First-principles data

[PBEsol0] MgAu2Se4 [I41/a]: calculated E_g = 1.39 eV
[DFT-PBEsol] La-Ag-Zn-In compound La2Ag4ZnIn3 [No. 38], +6.75% shear deformation between [100] and [010] (remark: without LO-TO splitting): top zone-centre optical mode = 230 cm-1
[DFT (r2SCAN)] francium cadmium telluride Fr2CdTe2 [No. 72], with the lattice vectors of Fr2ZnTe2: lowest optical phonon frequency at Γ (imaginary shown as negative) = 32.66 cm-1, average high-frequency dielectric constant = 4.644, long-wavelength index of refraction (isotropic average) = 2.155
[DFT-PBEsol] Cu5InAl4 [P4/mmm]: volume per atom = 13.7 Å³ per atom
[DFT-PBEsol] strontium iron rhodium phosphide SrFeRhP2 [No. 119]: density of states within about 0.4 eV of the Fermi energy = 0.458 states/eV per atom, highest zone-center phonon frequency of the computed cell = 429.2 cm-1
[rVV10] MoW3Se2Te6 [No. 156], -1.2% strain applied along the [1-100] axis: calculated minimum direct band gap = 0.362 eV
[PBEsol+D3(BJ)] 2H-zinc selenide, (10-10)-plane biaxial strain: -1.5%: volume per atom = 21.3 Å³ per atom [observed: unstrained ZnSe (P63mc): volume = 22.39 Å³/atom (diffraction)]
[r²SCAN+D3(BJ)] CdI2-type tin diselenide: unit cell dimension a = 3.826 Å, crystallographic density D_x = 5.825 g/cm^3, avg. NN distance r_NN = 2.712 Å, shortest Sn–neighbor distance in the first coordination shell = 2.712 Å, longest Sn bond length in the first coordination shell = 2.712 Å [observed: a = 3.808, c = 6.129 Å (powder X-ray diffraction), density = 6.01 g/cm³ (trigonal)]
[DFT (r2SCAN)] rocksalt titanium nitride [No. 225], under biaxial strain of +2.4% in the (111) plane, other dimensions fixed: ρ_ab (phonon-limited, 300 K) = 22.64 uOhm cm, phonon resistivity ρ_ph parallel to c at T = 300 K = 21.51 uOhm cm, EPC constant λ = 0.894, electronic mean free path at T = 300 K = 2.912 nm [observed: unstrained TiN (face-centred cubic, Fm-3m): resistivity = 21.7 μΩ cm; unstrained TiN (rock-salt, Fm-3m): resistivity = 25 μΩ cm]
[hybrid DFT (HSE06)] Li-Pd-Sn compound LiPd2Sn [No. 225]: density of states within about 0.2 eV of the Fermi energy = 0.322 states/eV per atom, Fermi velocity averaged over the Fermi surface = 10.76 10⁵ m/s
[PET-OMAD-S+D3(BJ) (machine-learned potential)] Ga4TeSeS2 [No. 8], (100)-plane biaxial strain: -1%: strain energy E_s = 1.602 meV/atom, average in-plane stress (tensile positive) = -1.138 GPa
[hybrid DFT (HSE06)] Ba3AsCl3 [No. 221]: calculated minimum direct band gap = 1.667 eV
[mBEEF] ZnMgNaBO3Br2 [No. 146]: volume per atom = 21.3 Å³ per atom
[r²SCANh] Al3GaInScP6 [No. 143]: volume per atom = 22.1 Å³ per atom
[BLYP] strontium tin arsenide SrSnAs [No. 11]: density of states within about 0.4 eV of the Fermi energy = 0.415 states/eV per atom
[MS2] Zr-Ni-In-Ga compound Zr6NiInGa [No. 174] (remark: doubtful: it includes the strain energy of another functional's geometry): mixing enthalpy with respect to P-62m Zr6NiIn2 and P-62m Zr6NiGa2 = -0.362 meV/atom